Computed values

1. CsTa(PO4)2 (R-3): r²SCAN magnetization M 0.00 μ_B/atom
2. Cs2AuF (Pmmm): r2SCAN+rVV10 maximum Brillouin figure of merit n⁷p²/(ρv) 527.9 10⁻⁹ m² s/kg, pressure coefficient of the mean refractive index 46.90 10⁻³ per GPa, highest photoelastic stress coefficient 47.47 per TPa, largest longitudinal-mode acousto-optic figure of merit 147.1 10⁻¹⁵ s³/kg
3. Cr3TiN4 (Pm-3m): r²SCAN mass per unit volume 5.96 g/cm3, formation energy ΔEcp relative to the most competing phases 30 meV/atom, E_coh 5.39 eV/atom, D(EF) 0.22 per eV per atom
4. lead dibromide (PbBr2) (P-62m), temperature: 300: PET-OMAD, anharmonic (SCPH), at 300 K (on a structure that the potential relaxed and DFT didn't) V(300 K) from SCPH with an ML potential 29.59 Å3/atom [expt.: PbBr2 (Pnma): volume = 30.34 Å³/atom (diffraction)]
5. Cs3Bi (Fm-3m): r2SCAN+rVV10 magnetization M 0.00 μ_B/atom
6. Cs2SiH6 (Fm-3m): r2SCAN+rVV10 formation energy per atom -0.31 eV/atom
7. MoI4F2 (I4/mmm): r2SCAN, from the optical spectrum ħω_p (Drude) 1.22 eV
8. CaTiPd2 (P4/mmm): linear response in r2SCAN dimensionless e-ph coupling constant 0.31
9. K2NbSbO6 (I4/mmm): HSE calculated direct band gap 3.81 eV, mass per unit volume 5.17 g/cm3
10. RbF2 (I4/mmm): r2SCAN+rVV10 magnetization M 0.00 μ_B/atom
11. Hg2AlPSe2 (Imm2): r2SCAN with spin-orbit coupling CBM Rashba splitting parameter calculated with r²SCAN 0.46 eV Å, single-axis share of the spin texture at the conduction band minimum in r²SCAN 94 %, overall weight of one spin axis in the CB-edge spin texture with the r2SCAN meta-GGA 94 %, valley splitting energy at the top of the valence band with the r2SCAN meta-GGA 0.000 meV
12. K2ZnSn (Cmcm): HSE calculated direct band gap 0.95 eV